Simulation summary

## 2H-ScCuO$_2$ (P6$_3$/mmc), at p = 3 GPa
rigid-ion Morse (force field) results
mean atomic volume: 12.5 A^3/atom
lab value: ScCuO2 (P63/mmc) at ambient pressure: volume = 12.79 Å³/atom (250 K, diffraction)

## Mg$_3$ZnO$_4$ (C2/m), C2/m-ordered, unlike-pair fraction 42%
rigid-ion Morse (force field) results
mean atomic volume: 9.4 A^3/atom

## K2Li3GaO4 (P21/c), +1.6% biaxial strain in the (001) plane
DFT-PBE results
mean atomic volume: 13.1 A^3/atom

## HfTaNbC$_3$ (P3m1), -2% axial strain in the [0001] direction
DFT-PBE results
mean atomic volume: 11.5 A^3/atom